First-principles data

Q: What does GGA-PBEsol give for Zn<sub>2</sub>HfGeO<sub>6</sub> (space group R3, no. 146)?
A: The atomic volume is 10 Å³ per atom.

Q: What does PET-OMAD-S+D3(BJ) (machine-learned potential) give for Cd<sub>2</sub>P<sub>3</sub>I (space group C2/c, no. 15)?
A: The atomic volume is 22 Å³ per atom.
In experiments on Cd2P3I (Cc), the volume is 23.74 Å³/atom (diffraction).

Q: What does r²SCAN+D4 give for CdMgHg<sub>2</sub>STe<sub>3</sub> (space group Pm, no. 6)?
A: The atomic volume is 32 Å³ per atom.

Task: estimate the GGA-PBE result for B2NP (space group R3m).
Answer: atomic volume 9 Å³ per atom

Task: estimate the PET-MAD-S 1.6 (machine-learned potential) result for Li2LuCl5 (space group I4/m).
Answer: atomic volume 24 Å³ per atom

Q: What does SevenNet-l3i5 (machine-learned potential) give for Na<sub>2</sub>Bi<sub>2</sub>SeS<sub>3</sub> (space group Imm2, no. 44)?
A: The atomic volume is 25 Å³ per atom.

Task: estimate the GGA-PBEsol result for potassium niobium oxide (space group P4mm, no. 99).
Answer: atomic volume 13 Å³ per atom
Measurements on it find a volume of 12.98 Å³/atom (diffraction).

Q: What does WC give for La<sub>3</sub>TiO<sub>6</sub> (space group P-62m, no. 189)?
A: The atomic volume is 20 Å³ per atom.

Task: estimate the PET-OMat-S (machine-learned potential) result for MgScGe<sub>2</sub> (space group Amm2, no. 38).
Answer: atomic volume 20 Å³ per atom

Task: estimate the r²SCAN result for NaCl-type tin(II) selenide.
Answer: atomic volume 27 Å³ per atom
Experimentally, it has a volume of 27.27 Å³/atom (diffraction).

Q: What does r²SCAN give for skutterudite rhodium triantimonide?
A: The atomic volume is 25 Å³ per atom.
As measured, it has a volume of 24.59 Å³/atom (diffraction).

Task: estimate the r²SCAN result for GeSi<sub>2</sub>C<sub>2</sub>Sn (space group I-4m2, no. 119).
Answer: atomic volume 15 Å³ per atom